First-principles data

DFT-r2SCAN predicts that Al2Ga4SbPAs4 (C2, no. 5) (remark: doubtful: it includes the strain energy of another functional's geometry) has a formation energy referenced to the C2 phases of Ga2AlPAs2 and Ga2AlSbAs2 of 2.095 meV atom⁻¹. PET-MAD-S 1.6 (machine-learned potential) predicts that ordered BaSi1.5Ge0.5 (Imm2, no. 44) has an atomic volume of 26.4 Å³ per atom. DFT-PBEsol predicts that a neutral Sb_i center in PbSb2O6-type SrSb2O6 (27-atom host supercell) has a calculated max. energy gap near EF of 1.486 eV and a calculated E_LUMO − E_HOMO of 0.000 eV. Experimentally, undoped SrSb2O6 (P-31m) has a band gap of 5.0 eV (powder, optical). DFT-PBEsol predicts that Fe substituting for Mn in MnTe (P-3m1) (1 in 18) (remark: doubtful) has a net spin magnetic moment per cell of 1.234 Bohr magnetons. PBE+D3(BJ) gives a sheet of W2S3Se (Pmc21) (1 layer) (remark: doubtful) a conduction band minimum below the vacuum level of 3.90 eV. PET-OMAD-S (machine-learned potential) gives the (11-20) MgLi5 surface (P-6m2, no. 187) (4.6 Å slab) a surface energy of 0.52 J m⁻². DFT-PBE predicts that NiPt3Ti4Si8 (Pm, no. 6) has a cell length a of 5.796 angstrom, a unit-cell parameter b of 3.626 angstrom and a length of lattice vector c of 11.72 angstrom. DFT-PBEsol gives the (0 1 0) face of diaspore (HAlO2) (Pnma, no. 62) (4.3 Å slab) an IP of 8.51 eV. r2SCAN+D3(BJ) predicts that a 2D form of BiSbSeTe2 (P21/m, no. 11) (1-layer) has a conduction band minimum below the vacuum level of 4.34 eV. DFT-PBE gives a neutral Ga_N center (site 1 of 3) in Al5GaN6 (P31m, no. 157) (36-atom host supercell) a net spin magnetic moment per cell of 1.999 Bohr magnetons. DFT-PBEsol predicts that CrTi2N3 (P-3m1, no. 164) has a density of electronic states g(E) within roughly 0.4 eV on either side of the Fermi level of 0.480 states/eV per atom, a spin polarization around the Fermi energy of 10.56 % and a largest on-site spin moment of 2.038 Bohr magnetons. DFT-PBE gives the (11-20) WC-type MoP surface (8.0 Å slab) (remark: doubtful: it includes the strain energy of another functional's geometry) a surface energy of 2.43 J m⁻².